First-principles data

Crystal & Space group & experiment & Functional & Computed bandgap [eV] \\
\hline
alpha-lithium magnesium nitride & No. 216 & LiMgN (alloy, Fm-3m): band gap = 3.3 eV & HSE06 & 3.54 \\
trigonal TiSCl & No. 164 & - & rev-vdW-DF2 & 0.00 \\